First-principles data

We ran HISS on LuIn6GaN8 in P3m1 and found that its calculated direct gap E_g,dir is 1.765 eV.
When β-cristobalite SiO2 in I-42d ((100) plane strained biaxially by +4.5%) is calculated with Tersoff (force field), the volume per atom is 16.7 Å3/atom. In experiments on unstrained SiO2 (P3221), the volume is 12.57 Å³/atom (diffraction).
We ran GGA-PBEsol on Ti2BC in Amm2 and found that its minimum optical phonon frequency ω_min at the Γ point (imaginary modes negative) is 308.6 cm⁻¹.
We ran r²SCAN on Mg2Pd3Sb in P-3m1 ((0001) plane strained biaxially by +1.2%) and found that its a-axis length is 4.601 Å, its c is 5.509 Å, its crystallographic density D_x is 8.050 g/cm³, its mean NN distance is 2.732 Å, its shortest center-to-vertex distance in the Mg coordination polyhedron is 2.720 Å and its maximum first-shell bond length around magnesium is 3.249 Å.